{"formula": "HgZn3Te4", "sg": "P3m1", "xc": "PBEsol", "formation enthalpy [eV per atom]": -0.3}
{"formula": "HgTe", "sg": "P3221", "case": "+0.5% biaxial strain in the (0001) plane", "xc": "LDA", "remark": "doubtful: it relaxed to a cell whose proportions differ from the given one's by over 8%", "E_strained − E_unstrained [meV/atom]": 0.294, "average in-plane stress (tensile positive) [GPa]": 0.340}
{"formula": "beta-silicon nitride", "case": "+1.5% (0001) biaxial strain", "expt.": "unstrained Si3N4 (P63/m): volume = 10.39 Å³/atom (200 K, diffraction)", "xc": "PBE", "cell volume per atom [Å³/atom]": 11}
{"formula": "Pb4SSe2Te", "sg": "Pmm2", "case": "-4.5% (001) biaxial strain", "xc": "rev-vdW-DF2", "E_strained − E_unstrained [meV/atom]": 40.97, "average in-plane stress (tensile positive) [GPa]": -3.906}
{"formula": "Zn6SSe5", "sg": "R3", "xc": "r²SCAN+D3(BJ)", "cell volume per atom [Å³/atom]": 22}
{"formula": "AuSrAs", "sg": "P63/mmc", "case": "-1.5% (10-10) biaxial strain", "xc": "PET-OMat-S (machine-learned potential)", "cell volume per atom [Å³/atom]": 25}
{"formula": "Pb2ZrSnO6", "sg": "R3m", "case": "at 2.5 GPa", "xc": "LDA", "relative volume change [%]": -1.629}
{"formula": "SrBaP4O12", "sg": "P2/m", "case": "strained +1.5% in shear between [100] and [010]", "xc": "PBEsol", "average nearest-neighbor distance [Å]": 1.809, "minimum first-shell distance around Sr [Å]": 2.527, "first-shell Sr bond distance (max.) [Å]": 2.556}
{"formula": "Al2PSb", "sg": "P3m1", "case": "-1% uniaxial strain along [11-20]", "xc": "CHGNet 0.3.0 (machine-learned potential)", "cell volume per atom [Å³/atom]": 24}
{"formula": "GeSi7C8", "sg": "P3m1", "xc": "rVV10", "remark": "doubtful: the result may have an error that comes from the set-up or the analysis", "electron effective mass m* [m_e]": 0.38}
{"formula": "HfZrBi2Br2", "case": "sheet", "xc": "RPBE", "density of states within about 0.2 eV of the Fermi energy [states/eV per atom]": 0.517}
{"formula": "VNbTiN3", "sg": "P3m1", "case": "+0.8% (11-20) biaxial strain", "xc": "PBE", "calculated bandgap [eV]": 0.0}
{"formula": "Mg2YTaO6", "sg": "P4/mmm", "xc": "r2SCAN", "ρ [g/cm³]": 4.963, "average nearest-neighbor distance [Å]": 2.127, "lattice parameter a [Å]": 4.104, "c-axis lattice parameter [Å]": 8.233, "average Y-site bond length (6 nearest neighbors) [Å]": 2.096}
{"formula": "FeNdS3", "sg": "Pm-3m", "xc": "PBEsol", "ρ [g/cm³]": 5.436, "average nearest-neighbor distance [Å]": 2.431, "lattice parameter a [Å]": 4.490, "average Nd-site bond length (12 nearest neighbors) [Å]": 3.175}
{"formula": "ZnHgS2", "sg": "P3m1", "case": "+0.5% (10-10) biaxial strain", "xc": "PET-OMAD-S+D3(BJ) (machine-learned potential)", "cell volume per atom [Å³/atom]": 21}
{"formula": "CsTlF3", "sg": "Fm-3m", "case": "+0.8% biaxial strain in the (110) plane", "xc": "HSE06@PBE", "calculated bandgap [eV]": 3.4}